Computed values

When Nb substituting for Sn in LiNbO3-type ZnSnO3 [R3c] (12.5% Nb) is calculated with r2SCAN, the calculated max. energy gap near EF is 2.205 eV and the calculated energy gap between occupied and unoccupied states is 0.000 eV. Measurements on undoped ZnSnO3 (R3c) find a band gap of 3.4 eV.
We ran DD-r2SCANH on N incorporated on the O sublattice (site 5 of 5) in Bi2Cs2O5 [#1] (20% N) (remark: doubtful: the moment doesn't fit the electron count, so bands are partly filled on this k-mesh) and found that its calculated max. energy gap near EF is 1.156 eV, its calculated energy gap between occupied and unoccupied states is 0.000 eV, its total spin magnetic moment of the cell is 0.556 μ_B and its maximum spin magnetic moment on a single atom is 0.318 μ_B.
We ran HSE06 on Bi substituting for Si in Mg2SiO4 [P-3m1] (1 in 6) and found that its calculated max. energy gap near EF is 2.932 eV, its calculated energy gap between occupied and unoccupied states is 1.606 eV, its total spin magnetic moment of the cell is 1 μ_B and its maximum spin magnetic moment on a single atom is 0.294 μ_B. Measurements on undoped Mg2SiO4 (forsterite, Pnma) find a band gap of 8.7 eV (300 K, normal-incidence specular reflectance).
When As incorporated on the Te sublattice (site 1 of 2) in Ag2Ga2STe3 [#5] (1 in 12) is calculated with HISS, the calculated max. energy gap near EF is 0.842 eV, the calculated energy gap between occupied and unoccupied states is 0.719 eV, the total spin magnetic moment of the cell is 1 μ_B and the maximum spin magnetic moment on a single atom is 0.340 μ_B.
We ran DD-RSH-CAM on F incorporated on the O sublattice in double perovskite Ba2MgO6U (1 in 18) (remark: doubtful) and found that its calculated max. energy gap near EF is 4.089 eV.
When Cd2MgS6Zn3 [#156] is calculated with LDA, the calculated max. energy gap near EF is 1.250 eV and the calculated energy gap between occupied and unoccupied states is 1.250 eV.
We ran PBEsol on GaLa2N3 [#15] and found that its calculated max. energy gap near EF is 1.748 eV and its calculated energy gap between occupied and unoccupied states is 1.748 eV.
We ran HSE06 on Zr incorporated on the Ta sublattice in baddeleyite-type NOTa (1 in 8) and found that its calculated max. energy gap near EF is 2.833 eV and its calculated energy gap between occupied and unoccupied states is 0.000 eV. In experiments on undoped NOTa (P21/c), the band gap is 2.5 eV.
We ran HSE06 on the neutral Si vacancy (site 2 of 3) in GeMg3N8Si4 [#5] (32-atom cell) and found that its calculated max. energy gap near EF is 1.490 eV and its calculated energy gap between occupied and unoccupied states is 1.490 eV.
We ran PBEsol on ordered Si0.25Ge0.75C [#8] and found that its calculated max. energy gap near EF is 2.214 eV and its calculated energy gap between occupied and unoccupied states is 2.214 eV.
We ran HSE12 on wurtz-stannite Cu2HgSe4Si and found that its calculated max. energy gap near EF is 1.452 eV and its calculated energy gap between occupied and unoccupied states is 1.452 eV.
We ran HSE12 on Mg substituting for Ca in CaSnO3 [R-3] (1 in 14) and found that its calculated max. energy gap near EF is 5.227 eV and its calculated energy gap between occupied and unoccupied states is 5.227 eV. In experiments on undoped CaSnO3 (R-3), the band gap is 4.4 eV (powder, optical absorption).
We ran PBEsol+D3(BJ) on Br incorporated on the Te sublattice in zinc-blende magnesium telluride (1 in 27) and found that its calculated max. energy gap near EF is 2.048 eV and its calculated energy gap between occupied and unoccupied states is 0.000 eV. Experiment gives undoped MgTe (F-43m) a band gap of 3.5 eV (quoted in the Experimental column of Table 1).
When tetradymite-type Sb2SeTe2 is calculated with B3PW91, the calculated max. energy gap near EF is 0.863 eV and the calculated energy gap between occupied and unoccupied states is 0.863 eV. As measured, Sb2SeTe2 (R-3m) has a band gap of 0.34 eV (296 K, optical transmission).
When Sb incorporated on the In sublattice (next to 2 P and 2 Te) in AgIn3P2Te2 [#115] (1 in 12) is calculated with PBE0, the calculated max. energy gap near EF is 0.799 eV and the calculated energy gap between occupied and unoccupied states is 0.799 eV.
We ran HSE06 on Eu incorporated on the Gd sublattice in gadolinium titanate pyrochlore (1 in 8) (remark: doubtful) and found that its calculated max. energy gap near EF is 3.272 eV. When undoped Gd2Ti2O7 (cubic pyrochlore, Fd-3m) is measured, the band gap is 3.5 eV.